DFT results

Formula	Symmetry	Functional	Mean atomic volume [Å^3/atom]	expt.
As3AlN4	R3m	optPBE-vdW	16	-
PtGe2	Fm-3m	DFT-r2SCAN	18	PtGe2 (Pnnm): volume = 17.39 Å³/atom (diffraction)
CuGaC4P2N2	Cmm2	DFT-r2SCAN	24	-
IrPdGeSi	Pmn2_1	HISS+SOC	15	-